DFT results

At the GGA-PBE level, Co2CS (Pmn21, #31) (-0.5% biaxial strain in the (010) plane) (remark: doubtful) shows a lattice constant c of 5.190 Å.
At the GGA-PBE level, MgCd2S3 (P63mc) (+1% biaxial strain in the (10-10) plane) shows a lattice constant c of 20.39 Å, a theoretical density of 3.776 g cm⁻³, a mean nearest-neighbour (NN) spacing of 2.523 Å, a shortest S–neighbor distance in the first coordination shell of 2.480 Å, a longest S bond length in the first coordination shell of 2.582 Å and an out-of-plane strain ε_⊥ for the (10-10) orientation of -1.038 %.
According to GGA-PBEsol, HfNbO4 (P-4m2, #115) (-3% uniaxial strain along [100]) has a lattice constant c of 5.059 Å, a theoretical density of 8.899 g cm⁻³, a mean nearest-neighbour (NN) spacing of 2.037 Å, a shortest O–neighbor distance in the first coordination shell of 2.011 Å, a longest O bond length in the first coordination shell of 2.596 Å and a mean ε_trans of 1.016 %.
At the GGA-PBE level, Ba2ZrTaO6 (P4/mmm, #123) (-2% uniaxial strain along [100]) shows a lattice constant c of 8.411 Å, a theoretical density of 7.404 g cm⁻³, a mean nearest-neighbour (NN) spacing of 2.230 Å, a shortest O–neighbor distance in the first coordination shell of 2.040 Å, a longest O bond length in the first coordination shell of 2.166 Å and a mean ε_trans of 0.461 %.
At the GGA-PBE level, Y2Sc4InN7 (R3m) (+2% biaxial strain in the (11-20) plane) shows a lattice constant c of 57.29 Å, a theoretical density of 5.193 g cm⁻³, a mean nearest-neighbour (NN) spacing of 2.329 Å, a shortest N–neighbor distance in the first coordination shell of 2.283 Å, a longest N bond length in the first coordination shell of 2.443 Å and an out-of-plane strain ε_⊥ for the (11-20) orientation of -0.976 %.
At the GGA-PBEsol level, MoRe2O9 (P4/mmm) (+2% biaxial strain in the (100) plane) shows a lattice constant c of 11.56 Å, a theoretical density of 6.082 g cm⁻³, a mean nearest-neighbour (NN) spacing of 1.896 Å, a shortest Mo–neighbor distance in the first coordination shell of 1.880 Å, a longest Mo bond length in the first coordination shell of 1.967 Å and an out-of-plane strain ε_⊥ for the (100) orientation of -0.324 %.
According to GGA-PBE, SrPbRu2O6 (I-42m, #121) (+2.4% biaxial strain in the (100) plane) has a lattice constant c of 8.265 Å, a theoretical density of 7.672 g cm⁻³, a mean nearest-neighbour (NN) spacing of 2.138 Å, a shortest Sr–neighbor distance in the first coordination shell of 2.606 Å, a longest Sr bond length in the first coordination shell of 2.852 Å and an out-of-plane strain ε_⊥ for the (100) orientation of -2.288 %.
According to GGA-PBE, HfZrSi2O8 (I-4m2, #119) (-2.4% uniaxial strain along [100]) has a lattice constant c of 6.066 Å, a theoretical density of 5.753 g cm⁻³, a mean nearest-neighbour (NN) spacing of 1.711 Å, a shortest Zr–neighbor distance in the first coordination shell of 2.091 Å, a longest Zr bond length in the first coordination shell of 2.315 Å and a mean ε_trans of 0.462 %.
At the r²SCAN level, CdZn3SSe3 (R3m, #160) (-1% uniaxial strain along [1-100]) shows a lattice constant c of 9.945 Å, a theoretical density of 5.159 g cm⁻³, a mean nearest-neighbour (NN) spacing of 2.419 Å, a shortest Zn–neighbor distance in the first coordination shell of 2.363 Å, a longest Zn bond length in the first coordination shell of 2.467 Å and a mean ε_trans of 0.327 %.
In the lab, unstrained TiO2 (rutile, P42/mnm) shows a density of 4260 kg/m³ (298 K). At the GGA-PBE level, TiO2 (P6222) (-1% biaxial strain in the (10-10) plane) shows a lattice constant c of 6.261 Å, a theoretical density of 2.209 g cm⁻³, a mean nearest-neighbour (NN) spacing of 1.818 Å, a shortest O–neighbor distance in the first coordination shell of 1.816 Å, a longest O bond length in the first coordination shell of 1.821 Å and an out-of-plane strain ε_⊥ for the (10-10) orientation of 1.282 %.
Measurements on unstrained ZrSiS (tetragonal PbFCl type, P4/nmm) find a = 3.545, c = 8.058 Å (single crystal, 293 K, single-crystal X-ray diffraction). Measurements on unstrained ZrSiS (tetragonal, P4/nmm) find a density of 4.91 g/cm³ (directly measured density). According to GGA-PBE, ZrSiS (P4/nmm) (+1.6% uniaxial strain along [100]) has a lattice constant c of 8.129 Å, a theoretical density of 4.845 g cm⁻³, a mean nearest-neighbour (NN) spacing of 2.627 Å, a shortest Si–neighbor distance in the first coordination shell of 2.527 Å, a longest Si bond length in the first coordination shell of 2.831 Å and a mean ε_trans of -0.400 %.
Experiment gives unstrained Mn3TeO6 (Mg3TeO6 type, R-3) a density of 5.31 g/cm³ (X-ray density). Experiment gives unstrained Mn3TeO6 (R-3) a = 8.852, c = 10.65 Å (5 K, neutron powder diffraction). At the GGA-PBEsol level, Mn3TeO6 (R-3) (-0.5% uniaxial strain along [11-20]) shows a lattice constant c of 10.72 Å, a theoretical density of 5.373 g cm⁻³, a mean nearest-neighbour (NN) spacing of 1.994 Å, a shortest O–neighbor distance in the first coordination shell of 1.955 Å, a longest O bond length in the first coordination shell of 2.406 Å and a mean ε_trans of 0.189 %.